Calculated properties

* Ga2O3 [Ia-3]: GGA-PBEsol theoretical electronic band gap 2.5 eV; vs expt.: Ga2O3 (C2/m): band gap 4.85 eV (300 K)
* yttrium orthoniobate [No. 4], at a pressure of 6 GPa: HSE theoretical electronic band gap 3.8 eV; vs expt.: YNbO4 (monoclinic fergusonite, C2/c) at ambient pressure: band gap 4.55 eV (powder, UV-vis diffuse reflectance)
* SnPtCuAg [No. 216]: LDA (VWN) theoretical electronic band gap 0.0 eV
* 3R-MoSSe, -1% [11-20] uniaxial strain: r²SCAN theoretical electronic band gap 0.8 eV; vs expt.: MoSSe (P3m1): optical gap 1.78 eV (film, 1 layer, 0 K, photoluminescence of the neutral exciton)